K2S2O5 in P2_1/m by SOGGA -> calculated energy band gap 3.35 eV
MgLa2 in Cmcm, +0.5% biaxial strain in the (001) plane by SevenNet-l3i5 (machine-learned potential) (remark: without LO-TO splitting) -> highest phonon wavenumber at q = 0 (without LO–TO splitting) 170 cm⁻¹
fergusonite LuNbO4 by DFT-PBEsol (remark: without LO-TO splitting) -> highest phonon wavenumber at q = 0 (without LO–TO splitting) 800 cm⁻¹
MnFe2Si3 in Cmmm by DFT-PBEsol -> K0 189 GPa
HfIr2Cu in P4/mmm by DFT-PBEsol -> volume per atom 14.6 Å³/atom
La2Sr2S3OCl2 in Pm by DFT-PBEsol -> lowest zone-center optical phonon frequency (negative if imaginary) 41.18 cm⁻¹, average electronic part of the relative permittivity 3.272, direction-averaged n(0) 1.809
MgCdSc8Zr2 in I4/mmm by PET-OMat-S (machine-learned potential) -> volume per atom 23.7 Å³/atom
Cd2Mg4S5Se in R3m by PBE0 -> calculated energy band gap 3.63 eV
Nb5Mo in Cmmm by PET-OMat-S (machine-learned potential) -> K0 181 GPa
Tl2Ga2Se3Te in R3m, +1.6% biaxial strain in the (0001) plane by r²SCAN+D3(BJ) -> lattice parameter a 4.085 Å, cell length c 49.22 Å, crystal density 6.393 g/cm^3, avg. NN distance rNN 2.617 Å, shortest Tl–X distance (X in the first shell) 2.706 Å, largest Tl–ligand distance in the first coordination shell 2.837 Å
Rb2TiCl4Br2 in I4/mmm by hybrid DFT (HSE06) -> calculated Eg (direct) 3.152 eV
L12 NbRu3 in Pm-3m, -1% uniaxial strain along [001] by PET-OMAD-S (machine-learned potential) -> strain energy 0.927 meV/atom, stress along the uniaxial loading direction (positive for tension) -2.089 GPa
NbNi in P2_1/m by PET-OMat-S (machine-learned potential) (remark: without LO-TO splitting) -> highest phonon wavenumber at q = 0 (without LO–TO splitting) 246 cm⁻¹
CsRbSn2F6 in Amm2 by TASK (remark: doubtful) -> conduction-band effective mass 0.75 m_e
Pb3S2Se in C2/c by hybrid DFT (HSE06) (remark: doubtful) -> conduction-band effective mass 0.16 m_e
Mg3V2O8 in Cmce, +1.5% biaxial strain in the (100) plane, other dimensions held by DFT (r2SCAN) -> static relative permittivity 9.5 [lab value: unstrained Mg3V2O8 (Cmce): static permittivity 9.59 (polycrystal, microwave measurement at 13.69 GHz)]
Zr2Sn3S10 in P-3m1 by MACE-MPA-0+D3(BJ) (machine-learned potential) -> volume per atom 21.9 Å³/atom
GaAlSSe2 in Cc, -4.5% biaxial strain in the (001) plane by DFT (r2SCAN) -> volume per atom 22.4 Å³/atom
Ba2Ag2AsSb in P-6m2 by B3LYP -> calculated Eg (direct) 0.573 eV
Te in P3_121, -1% uniaxial strain along [0001] by DFT (r2SCAN) -> strain energy 0.419 meV/atom, stress along the uniaxial loading direction (positive for tension) -0.373 GPa
Mg5CdPt4Au2 in I4/mmm by r²SCAN+rVV10 -> volume per atom 16.2 Å³/atom
HfSnSe2Te2 in Pm by r²SCAN+D3(BJ) -> volume per atom 29.5 Å³/atom
Ta3CN2 in Ima2 by DFT (r2SCAN) -> ρ(300 K) 32.8 μΩ·cm
Mo2ZrS3Te3 in P3m1 by DFT (LDA) -> N(E) within ~0.2 eV of EF 0.464 states/eV per atom
NiGaSb in R-3m by PBEsol+DMFT -> largest long-lived d-shell local moment in the paramagnetic state 0.044 Bohr magnetons, largest instantaneous d-shell magnetic moment 0.963 Bohr magnetons, quasiparticle mass enhancement 1.117
K2NaBi in F-43m by PET-OMat-S (machine-learned potential) -> polycrystalline longitudinal sound velocity 2.425 km/s, transverse acoustic velocity vT in polycrystalline form 1.240 km/s, elastic Debye temperature θD 124.6 K
Mg5HgO6 in P-6m2 by SevenNet-0 (machine-learned potential) -> lowest zone-center optical phonon frequency (negative if imaginary) -136.7 cm⁻¹
MoV4 in P-1 by hybrid DFT (HSE06) -> calculated energy band gap 0.00 eV
InAl3As4 in Pm by PBE0@PBE -> calculated energy band gap 2.62 eV
Fe2CoGe in P4/mmm, -1% biaxial strain in the (100) plane by DFT (r2SCAN) -> calculated energy band gap 0.00 eV
MgZn2N2 in P-3m1 by PBEsol on HSE06 bands+SOC -> μn (directional avg., T = 300 K) 769.8 cm2/V·s, mobility of electrons within the basal plane at T = 300 K 740.2 cm2/V·s, mobility of electrons parallel to the c axis at T = 300 K 828.8 cm2/V·s, electron mobility μn (avg. in strained plane, T = 300 K) 740.2 cm2/V·s, electron mobility μe normal to the strain plane at 300 K 828.8 cm2/V·s
Hf2GeN4 in P-3m1 by DFT-PBEsol (remark: doubtful: the cell is unstable against strain in DFT) -> elastic stiffness coefficient c11 216.0 GPa, elastic stiffness coefficient c12 130.9 GPa, elastic stiffness coefficient c13 109.3 GPa, elastic stiffness coefficient c33 354.6 GPa, elastic stiffness coefficient c44 -25.00 GPa